Within SevenNet-0 (machine-learned potential), V (Pm-3n) is found to have a volume of 13.5 Å³/atom. In experiments on V (Im-3m), the volume is 13.94 Å³/atom (diffraction).
Zn3Cd2S3Se2 (Imm2) (+1% biaxial strain in the (010) plane) was studied in Stillinger-Weber (force field), where its volume equals 23.2 Å³/atom.
Cs2SrMgBi2 (P-4m2) was studied in HSE06 hybrid DFT, where its volume equals 44.4 Å³/atom.
Within AM05, Zn3PbTeSe3 (Pm) is found to have a volume of 26.7 Å³/atom.
Within PET-MAD-S 1.6 (machine-learned potential), RhZr2Mg (P4mm) is found to have a volume of 19.7 Å³/atom.
SmKSe2 (R-3m) was studied in r2SCAN meta-GGA, where its volume equals 30.8 Å³/atom.
Ga3AgSr2 (P-6m2) was studied in MS-PBEl, where its volume equals 26.7 Å³/atom.
HgCd3S2Se2 (R3m) was studied in GGA-PBEsol, where its volume equals 26.5 Å³/atom.
Within r2SCAN+SOC, MgZr4Zn (P4/mmm) is found to have a volume of 21.9 Å³/atom.
AlGaN2 (P4/nmm) (at 4 GPa) was studied in PET-OMat-S (machine-learned potential), where its volume equals 8.9 Å³/atom.
Within GGA-PBEsol, Al4CuPtRu2 (C222) is found to have a volume of 13.6 Å³/atom.
Within rev-vdW-DF2, PtMo3Nb4 (Pmmm) is found to have a volume of 16.6 Å³/atom.
stannite CdCu2SiTe4 (+1% biaxial strain in the (001) plane) was studied in B3LYP+SOC, where its volume equals 30.2 Å³/atom.
Ag2Al2Se3S (C2) was studied in PET-OMAD-S (machine-learned potential), where its volume equals 23.1 Å³/atom.
InAgMg2Ba (I4mm) was studied in r2SCAN meta-GGA, where its volume equals 28.4 Å³/atom.
BaCO3 (Imm2) was studied in SevenNet-0 (machine-learned potential), where its volume equals 16.8 Å³/atom. In the lab, BaCO3 (Pnma) shows a volume of 15.19 Å³/atom (diffraction).
ZrAg3KSe4 (P-43m) (+1.6% uniaxial strain along [110]) was studied in PET-OMat-S (machine-learned potential), where its volume equals 31.0 Å³/atom.
Within TM, MgHg3Se4 (P-43m) is found to have a volume of 28.4 Å³/atom.
Within GGA-PBEsol, SiCN2 (Pmn2_1) is found to have a volume of 8.9 Å³/atom.
Within optB88-vdW, InTe (C2/m) is found to have a volume of 36.4 Å³/atom. Measurements on InTe (Fm-3m) find a volume of 29.22 Å³/atom (diffraction).
Within GGA-PBEsol, VIr2Zn (P4/mmm) is found to have a volume of 13.5 Å³/atom.
Pt2TaMg (P4/mmm) was studied in MS-PBEl, where its volume equals 15.7 Å³/atom.
GaAlPt5 (P4/mmm) was studied in MS-PBEl, where its volume equals 15.4 Å³/atom.
NaVCl3 (P63/mmc) was studied in HSE06 hybrid DFT (remark: not the ground state), where its volume equals 25.0 Å³/atom.
In4As2NP (Cm) (+2% uniaxial strain along [001]) was studied in r2SCAN meta-GGA, where its volume equals 24.3 Å³/atom.
Mg2GeSiP4 (I-4) was studied in MACE-MPA-0 (machine-learned potential), where its volume equals 21.7 Å³/atom.
Co2LaMgP2 (P-3m1) was studied in HSEsol, where its volume equals 15.0 Å³/atom.
NbScP2 (R3m) was studied in MACE-MPA-0 (machine-learned potential), where its volume equals 17.1 Å³/atom.
Within GGA-PBEsol, Ga3P2Sb (I-4m2) (+2.4% biaxial strain in the (001) plane) is found to have a volume of 23.2 Å³/atom.
CaBaAs2 (P-6m2) (-2% uniaxial strain along [1-100]) was studied in SG4, where its volume equals 30.1 Å³/atom.
Within PET-OMAD-S (machine-learned potential), LiAgGa2Te4 (I-4) is found to have a volume of 29.6 Å³/atom.
Within r2SCAN meta-GGA, La3P2Se (C2/m) is found to have a volume of 28.1 Å³/atom.